First-principles data

DFT (PBEsol) run on orthorhombic ScY₂GaN₄ (Cmmm) finished: hole effective mass (harmonic mean over directions) = 0.294 mₑ
r2SCAN+rVV10 run on trigonal W₂CrTe₄Se₂ (P3m1), spins alternating (0001) planes finished: computed band gap = 0.0 eV
SevenNet-l3i5+D3(BJ) (machine-learned potential) run on C16H22Br6F2N2Si (P-1) finished: bulk elastic modulus = 11 GPa
r2SCAN meta-GGA run on cubic GeTiO₃ finished: energy at which optical absorption first reaches 10 per micrometre = 3.177 eV, optical reflectance for 589 nm light = 27.90 %, n(589 nm) = 3.239, 589 nm extinction coefficient = 0.000, n(193 nm) = 1.893, 193 nm extinction coefficient = 2.497
evGW0@r2SCAN run on monoclinic bismuth dioxide (BiO₂) (C2/c), +3% biaxial strain in the (001) plane finished: computed direct band gap = 2.230 eV; vs expt.: unstrained BiO2 (C2/c): band gap = 2.0 eV (powder)
evGW0@r2SCAN run on tetragonal Ba₂AsH (P4/nmm) finished: computed direct band gap = 1.362 eV
r2SCAN meta-GGA run on rhombohedral HfTa₂VC₃ (R3m), +1% biaxial strain in the (0001) plane finished: strain perpendicular to the (0001) plane = -0.815 %
HSE12s run on BaCa3O4 (Cmmm), at 1.5 GPa finished: computed direct band gap = 4.589 eV
WC run on YPd (Cmcm) (remark: doubtful: it includes the strain energy of another functional's geometry) finished: ΔEf = -0.9 eV/atom; vs expt.: YPd (phase not stated): formation enthalpy = -190 kJ/mol (298 K, high temperature calorimetry)
PET-OMat-S (machine-learned potential) run on cubic Hf₃Pt (Pm-3n) finished: vL (polycrystal) = 3.522 km/s, polycrystalline shear wave velocity = 1.639 km/s, θD from the mean sound velocity = 203.3 K
r2SCAN meta-GGA run on monoclinic Y₄SiO₈ (C2/m) finished: a-axis length = 13.71 Å, unit-cell parameter b = 3.328 Å, unit-cell parameter c = 9.832 Å, density = 4.784 g/cm³, average nearest-neighbor distance = 2.025 Å, β (conventional cell) = 127.7 deg
r2SCAN meta-GGA run on MoAgCl6 (R-3), +1% uniaxial strain along [1-100] finished: near-Fermi-level density of states (DOS, window half-width ≈ 0.2 eV) = 0.506 states/eV per atom, DOS spin polarization near EF = 100 %, max. atomic spin moment ms = 0.883 Bohr magnetons, strain energy per atom = 0.080 meV atom⁻¹, uniaxial tensile stress (negative in compression) = 0.199 GPa
WC run on tetragonal BaScTe₂F (P4/mmm) (remark: without LO-TO splitting) finished: highest-frequency Γ mode without LO–TO splitting = 315 1/cm
PET-OMat-S (machine-learned potential) run on W2Rh2CoAl5 (P-1), C2/m order finished: volume = 14 Å³/atom
r2SCAN meta-GGA run on monoclinic Pt₃Ni₅Ge₃Si₅ (Cm) finished: a-axis length = 10.70 Å, unit-cell parameter b = 6.952 Å, unit-cell parameter c = 7.934 Å, density = 9.391 g/cm³, average nearest-neighbor distance = 2.337 Å, β (conventional cell) = 132.2 deg
HSE06 hybrid DFT run on tetragonal ScZrTaO₆ (P4₂nm), +1.5% shear strain between [001] and [110] finished: computed band gap = 4.9 eV